DFT results

Compound; Symmetry; System; observed; Functional; Remark; Result
Ca2Ni3O8; C2/m; -; -; Boltzmann equation in the hybrid HSE06; -; "share of the lattice thermal conductivity that is tunnelling between modes at 300 K by the Boltzmann equation in HSE06 1.13 %; ratio of the best direction's lattice thermal conductivity to the worst's at 300 K by the Boltzmann equation in HSE06 1.73; lattice thermal conductivity in its worst direction at 300 K by the Boltzmann equation in HSE06 14.78 W/(m K); mean width of the phonons, as a share of their frequency, in HSE06 at 300 K 0.6 %; mean lattice thermal conductivity in HSE06 at 300 K 20.96 W/(m K)"
La4SbTe7; P-4m2; -; -; r2SCAN+rVV10; -; "density 6.88 g/cm³; energy above competing phases 1 meV/atom; cohesive energy 4.71 eV/atom; states at Fermi level 0.16 per eV per atom"
Ca4LaTe5; I4/m; -; -; r2SCAN+rVV10; -; "shear modulus 27 GPa; Young's modulus 68 GPa"
VW7; P4/mmm; -; -; the Boltzmann equation for a metal (r2SCAN, scaled by Ziman's formula, with PBEsol's spin-orbit correction); -; phonon-limited resistivity at 77 K by Ziman's formula in r2SCAN, with any correction for spin-orbit coupling 0.73 μΩ cm
LiHgBr3; Pnma; -; -; r2SCAN+rVV10; -; "density 5.37 g/cm³; energy above competing phases 62 meV/atom; cohesive energy 2.32 eV/atom"
Ni5Si3; P6_3/mcm; -; -; DFT-r2SCAN; -; phonon-limited resistivity at 300 K along the best direction in r2SCAN, with any correction for spin-orbit coupling 21.68 μΩ cm
ErFe4B; P6/mmm; -; -; r2SCAN+DMFT at 600 K with a fixed double counting; 4f levels left out; "daylight transmittance of a metal's 10 nm film by DMFT 22 %; paramagnet's gap in DMFT's optics 0.0 eV; weight of the conductivity under 0.5 eV by DMFT, as a share of the bands' 86 %; absorption coefficient at 5000 nm by DMFT 29.4 per μm; reflectance at 5000 nm by DMFT 84 %; solar absorptance of a flat surface by DMFT 36 %"
K2GeSe3; P-1; -; -; r2SCAN+rVV10; -; calculated band gap 2.02 eV
PdBr; R-3m; -; -; DFT-r2SCAN; -; phonon-limited resistivity at 300 K along the best direction in r2SCAN, with any correction for spin-orbit coupling 98.64 μΩ cm
reidite (ZrSiO4); I41/a; -; -; DFT-r2SCAN; -; magnetic moment 0.00 μB per atom
Y2Cu2Se; R-3m; -; -; DFT-HSE06; -; volume 21.3 Å³ per atom
D022 NbAl3; I4/mmm; -; -; DFT-r2SCAN; -; "product of λ and the phonons' mean square energy in r2SCAN 110 meV²; logarithmic mean energy of the phonons that couple in r2SCAN 32.2 meV; depairing current density without defects 0.00 MA/cm²"
CdSb2; P-3m1; -; -; DFT-HSE06; -; calculated band gap 0.00 eV
Ag2SiTe2Se; Cmc21; -; -; Boltzmann equation in r2SCAN; -; mean width of the phonons, as a share of their frequency, in r2SCAN at 300 K 9.5 %
Ti2GeC MAX phase; P6_3/mmc; -; -; linear response in PBEsol; -; electron-phonon coupling λ 0.33
La6IrO12; R-3; temperature: 300, mass of: La, mass: 45.0; -; Boltzmann equation in r2SCAN, with La's mass set to 45; -; "mean width of the phonons, as a share of their frequency, at 300 K by the Boltzmann equation in r2SCAN, with one element's mass changed 2.09 %; share of the lattice thermal conductivity that is tunnelling between modes at 300 K by the Boltzmann equation in r2SCAN, with one element's mass changed 12.86 %; share of the heat-carrying phonons' scattering that is by four-phonon collisions at 300 K by the Boltzmann equation in r2SCAN, with one element's mass changed 4.6 %; free path beyond which half of the heat is carried at 300 K by the Boltzmann equation in r2SCAN, with one element's mass changed 33.0 nm"
SrCaGe; Pnma; -; volume 30.77 Å³/atom (diffraction); DFT-HSE06; -; volume 30.9 Å³ per atom
Y3Cu5; Cmcm; (021) surface; -; DFT-r2SCAN; -; surface energy 1.29 J/m²
ScZr4N4; C2/m; -; -; r2SCAN with the coupling to phonons; -; Sommerfeld coefficient γ in r2SCAN 14.72 mJ/(mol K²)
Ga2SiO5; I41/amd; -; -; DFT-r2SCAN; -; formation energy -2.38 eV per atom
Al2TeSe2; I4_1md; -; -; r2SCAN+rVV10; -; magnetic moment 0.00 μB per atom
AgGe4Te5; I4/mmm; -; -; r2SCAN+rVV10; -; lowest frequency by r2SCAN with dispersion forces among the optical phonons at the zone's centre and the waves that double the cell -86 cm⁻¹
gamma-CuBr; -; -; -; DFT-r2SCAN; -; magnetic moment 0.00 μB per atom
ZnPt3O6; Cmmm; -; -; DFT-r2SCAN; -; "lattice thermal conductivity along a at 300 K by the Boltzmann equation in r2SCAN 21.76 W/(m K); lattice thermal conductivity along b at 300 K by the Boltzmann equation in r2SCAN 16.53 W/(m K); lattice thermal conductivity along c at 300 K by the Boltzmann equation in r2SCAN 27.67 W/(m K); free path beyond which half of the heat is carried at 300 K by the Boltzmann equation in r2SCAN 112.2 nm; mean lattice thermal conductivity with one isotope of each element at 300 K by the Boltzmann equation in r2SCAN 22.34 W/(m K); share of the heat-carrying phonons' scattering that is by four-phonon collisions at 300 K by the Boltzmann equation in r2SCAN 12.0 %"
Ba8Zr3Sb4O24; I4/mmm; -; -; DFT-HSE06; -; formation energy -2.67 eV per atom
ScCu6Si2; P4/mmm; -; -; DFT-r2SCAN; -; volume 13.2 Å³ per atom
TiHg; P4/mmm; (110) facet; -; DFT-r2SCAN; -; surface energy 1.37 J/m²
Cd3NpO6; R-3; -; -; DFT-r2SCAN; -; "density 7.75 g/cm³; energy above competing phases 0 meV/atom; cohesive energy 4.45 eV/atom"
AgAlSeS; I2_12_12_1; -; -; DFT-HSE06; -; volume 23.0 Å³ per atom
LiPtAl2; Fm-3m; -; volume 13.44 Å³/atom (diffraction); DFT-r2SCAN; -; volume 13.8 Å³ per atom
BaCa2P2; P-3m1; (20-21) surface; -; r2SCAN+rVV10; -; surface energy 0.76 J/m²
ferropseudobrookite (FeTi2O5); -; temperature: 300; -; Boltzmann equation in PET-OMat, on a structure that the potential relaxed and DFT didn't; without scattering by spins; "lattice thermal conductivity along b at 300 K by the Boltzmann equation in a learned potential 4.37 W/(m K); lattice thermal conductivity along c at 300 K by the Boltzmann equation in a learned potential 4.46 W/(m K)"